ScTiPt2 intermetallic [Amm2] | PBEsol | mean atomic volume 16.7 A^3/atom
Ge3Si3N8 [Pm], -0.75% (100) biaxial strain | PBE | mean atomic volume 11.5 A^3/atom
NiCu intermetallic [Pmmn] | MACE-MPA-0 (machine-learned potential) | mean atomic volume 11.3 A^3/atom
pre-perovskite PbTiO3 [I4/m], ε_[110] = -1%, uniaxial | MACE-MPA-0 (machine-learned potential) | mean atomic volume 15.3 A^3/atom; vs experiment: unstrained PbTiO3 (I4/m): volume 14.65 Å³/atom (293 K, diffraction)
magnesium hafnium oxide (Mg2HfO4) [Imma] | LDA | mean atomic volume 11.4 A^3/atom
SnGe [F-43m] | GFN1-xTB (tight binding) | mean atomic volume 28.3 A^3/atom
CaGa2Se4 [I-4] | r2SCAN | mean atomic volume 26.7 A^3/atom; vs experiment: CaGa2Se4 (Fddd): volume 25.00 Å³/atom (diffraction)
cubic BaF2 [Fm-3m], ε_[111] = +1.6%, uniaxial | PET-OMat-S (machine-learned potential) | mean atomic volume 20.8 A^3/atom; vs experiment: unstrained BaF2 (Fm-3m): volume 19.86 Å³/atom (diffraction)
CrPS4 [C2/m], -0.75% (001) biaxial strain | rev-vdW-DF2 | mean atomic volume 19.7 A^3/atom; vs experiment: unstrained CrPS4 (C2): volume 20.16 Å³/atom (diffraction)
titanium molybdenum nitride (TiMoN2) [P63/mmc], external pressure of 16 GPa | LDA | mean atomic volume 9.1 A^3/atom
monoclinic ZrO2 [P21/c], at 7.5 GPa | PBEsol | mean atomic volume 11.1 A^3/atom; vs experiment: ZrO2 (P21/c) at ambient pressure: volume 11.88 Å³/atom (diffraction)
KBiO2 [R-3m] | PBEsol | mean atomic volume 17.2 A^3/atom; vs experiment: KBiO2 (C2/c): volume 18.92 Å³/atom (diffraction)
chromium tungsten hafnium nitride (Cr2WHfN4) [P3m1], -3% (0001) biaxial strain | SevenNet-l3i5 (machine-learned potential) | mean atomic volume 9.4 A^3/atom
europium nickel arsenide (EuNi2As2) [I4/mmm] | PBE | mean atomic volume 17.1 A^3/atom
BiSeI [Pnma] | LDA | mean atomic volume 30.6 A^3/atom; vs experiment: volume 32.34 Å³/atom (293 K, diffraction)
simple cubic Sb | AM05 | mean atomic volume 28.7 A^3/atom; vs experiment: volume 31.55 Å³/atom (diffraction)
Si2GeO6 [C222], -0.8% uniaxial strain along [100] | PBE | mean atomic volume 14.9 A^3/atom
Ga3AlSb4 [R3m], +2% uniaxial strain along [0001] | r2SCAN+D3(BJ) | mean atomic volume 29.0 A^3/atom
marcasite-type FeP2 [Pnnm], +4.5% (001) biaxial strain | PBE | mean atomic volume 13.7 A^3/atom
Ba4Zn2AsPBi2 [Cm], +3% biaxial strain in the (001) plane | PBE | mean atomic volume 35.7 A^3/atom
WMoS2Te2 [P3m1] | LDA | mean atomic volume 20.3 A^3/atom
CsSnBrI2 perovskite [P4/mmm], +0.75% (001) biaxial strain | PBEsol | mean atomic volume 44.6 A^3/atom
beta-HGaO2 | MACE-MPA-0 (machine-learned potential) | mean atomic volume 8.2 A^3/atom; vs experiment: HGaO2 (Pnma): volume 8.21 Å³/atom (303 K, diffraction)
WMo3Se8 [P-6m2], +0.5% uniaxial strain along [1-100] | GFN1-xTB (tight binding) | mean atomic volume 19.8 A^3/atom
HfTaSiGe [Pmm2], at 16 GPa | r2SCAN | mean atomic volume 15.6 A^3/atom
gallium selenide (GaSe) [I4/mcm], ε_[110] = +1.2%, uniaxial | MACE-MPA-0 (machine-learned potential) | mean atomic volume 24.5 A^3/atom; vs experiment: unstrained GaSe (P63/mmc): volume 24.13 Å³/atom (diffraction)
BaIn4Ga3 [P4/mmm] | LDA | mean atomic volume 24.3 A^3/atom
SnSiGe2 [R3m], +1.6% biaxial strain in the (0001) plane | MACE-MPA-0 (machine-learned potential) | mean atomic volume 25.8 A^3/atom
Ti6SiSb [P-6m2], external pressure of 7.5 GPa | r2SCAN | mean atomic volume 15.8 A^3/atom
silver selenide (AgSe) [Fm-3m] | PET-OMat-S (machine-learned potential) | mean atomic volume 21.0 A^3/atom
NbMo3 intermetallic [Cmmm] | PBEsol | mean atomic volume 15.8 A^3/atom
RhCo intermetallic [R-3m], +1.2% (11-20) biaxial strain | PBE | mean atomic volume 13.1 A^3/atom